DFT results

Compound; Case; Functional; Mean atomic volume [Å3/atom]; observed
α-CW; external pressure of 10 GPa; DFT-PBE; 10; CW (P-6m2) at ambient pressure: volume 10.38 Å³/atom (300 K, diffraction)